orthorhombic ZrTi<sub>2</sub>N<sub>3</sub> [Immm, #71] was studied in PBEsol, where its cell volume per atom equals 10.2 Å³ per atom.

triclinic Si<sub>3</sub>GeP<sub>4</sub>SeO [P1, #1] was studied in LDA (remark: doubtful: it includes the strain energy of another functional's geometry), where its E<sub>form</sub> equals -0.48 eV atom⁻¹.

Sr2CaTi2O7 [I4mm] (+2.25% biaxial strain in the (100) plane, other dimensions held) was studied in PBE, where its m<sub>e</sub>* equals 0.64 m_0.

In experiments on La2Ti2O7 (P21), the volume is 12.65 Å³/atom (diffraction). orthorhombic La<sub>2</sub>Ti<sub>2</sub>O<sub>7</sub> [Cmc2<sub>1</sub>, #36] was studied in rev-vdW-DF2, where its cell volume per atom equals 12.8 Å³ per atom.

A sheet of GeAsSe (+3% biaxial strain in its plane) was studied in PET-MAD-S 1.6+D3(BJ) (machine-learned potential) (remark: without LO-TO splitting), where its highest Γ-point phonon frequency equals 303 cm⁻¹.

WMo3S6Se2 [Cm] (at 1.5 GPa) was studied in GFN1-xTB (tight binding) (remark: doubtful: it relaxed to a cell whose proportions differ from the given one's by over 8%), where its m<sub>e</sub>* equals 0.92 m_0.

Within r2SCAN, CsK2NiF5 [P4/mbm] is found to have a total magnetic moment per atom of 0.22 μB per atom.

Within HSE06@PBE, rhombohedral Na<sub>2</sub>HCl [R-3m, #166] (-0.5% biaxial strain in the (10-10) plane) is found to have a calculated minimum direct energy gap of 5.100 eV.

When NaLuS2 (R-3m) is measured, the volume is 21.49 Å³/atom (293 K, diffraction). Within revPBE, rhombohedral NaLuS<sub>2</sub> [R-3m, #166] is found to have a cell volume per atom of 22.8 Å³ per atom.

Within r2SCAN, orthorhombic FeCoPtNi [Pmmm, #47] (+2% biaxial strain in the (001) plane) is found to have a DOS near E<sub>F</sub> (about ±0.2 eV) of 0.499 states/eV per atom, an average Fermi velocity of 4.471 10⁵ m/s, a near-E<sub>F</sub> spin polarization of -39.08 % and a largest single-site spin moment (m<sub>max</sub>) of 3.179 μB.

Experimentally, FeNi (P4/mmm) has a volume of 11.49 Å³/atom (diffraction). Within SevenNet-0 (machine-learned potential), FeNi [R-3m] is found to have a cell volume per atom of 11.3 Å³ per atom.

tetragonal InGa<sub>2</sub>P<sub>3</sub> [I-4m2, #119] (+4.5% shear strain between [100] and [001]) was studied in HSE06@PBE, where its calculated bandgap equals 1.80 eV.